Formula & Space group & System & Theory & Average volume per atom [Å³ per atom] & expt. \\
\hline
HgZnSe$_2$ & P-3m1 & - & r²SCAN+D3(BJ) & 25.7 & - \\
Ca$_2$FeMoBi$_4$ & P-4m2 & at 1.5 GPa & MACE-MPA-0 (machine-learned potential) & 25.9 & - \\
Li$_2$PdIn & F-43m & - & PBE & 16.4 & - \\
Mn$_2$ZrTiO$_6$ & R3 & - & MACE-MPA-0 (machine-learned potential) & 12.2 & - \\
Sn3SiO8 & Cmmm & - & CHGNet 0.3.0 (machine-learned potential) & 11.4 & - \\
YSc6N7 & R-3m & -0.5% biaxial strain in the (0001) plane & PET-OMat-S (machine-learned potential) & 11.9 & - \\
PbS2 & I4/mcm & - & SCAN & 23.5 & - \\
AgCoO$_2$ & R-3m & - & SevenNet-0 (machine-learned potential) & 10.9 & - \\
body-centered cubic Ta & - & +1.5% biaxial strain in the (001) plane & WC & 18.0 & unstrained Ta (Im-3m): volume = 18.06 Å³/atom (diffraction) \\
CuAlO$_2$ & P4/mmm & - & PBE+D3(BJ) & 10.5 & CuAlO2 (R-3m): volume = 10.04 Å³/atom (diffraction) \\
MnFe4Co3 & Pm & -1% uniaxial strain along [001] & PET-OMat-S (machine-learned potential) & 11.4 & - \\
L10 NiCu & P4/mmm & - & LDA & 10.4 & - \\
YIn$_4$N$_5$ & I4/mmm & - & AM05 & 13.2 & - \\
AlGeSiO$_6$ & P2 & +1.6% biaxial strain in the (001) plane & LDA & 15.9 & - \\
cubic BaMoO$_3$ & - & at 4 GPa & r2SCAN & 12.9 & - \\
tetragonal WO$_3$ & P4/ncc & at 8 GPa & vdW-DF-C09 & 12.4 & WO3 (P4/ncc) at ambient pressure: volume = 13.74 Å³/atom (diffraction) \\
PbAl$_2$ZrO$_6$ & P4/mmm & - & MACE-MPA-0 (machine-learned potential) & 10.6 & - \\
rock-salt AgCl & Fm-3m & started as rocksalt & PET-MAD-S 1.6 (machine-learned potential) & 21.5 & volume = 21.33 Å³/atom (diffraction) \\
ZrTiSi$_2$ & Pmn2$_1$ & -3% uniaxial strain along [100] & PBE & 16.2 & - \\
19H-SiC & - & -1.5% biaxial strain in the (0001) plane & PBE & 10.2 & unstrained SiC (P3m1): volume = 10.34 Å³/atom (diffraction) \\
CsPt$_2$Se$_3$ & R-3m & - & r2SCAN & 28.9 & - \\
ZrTiGe2Si2 & F222 & -0.75% biaxial strain in the (001) plane & PET-OMat-S (machine-learned potential) & 16.3 & - \\
Fe$_2$PtNi$_9$ & Cmmm & - & MACE-MPA-0 (machine-learned potential) & 11.5 & - \\
In$_4$P$_2$BiSb & Cm & - & r2SCAN & 31.0 & - \\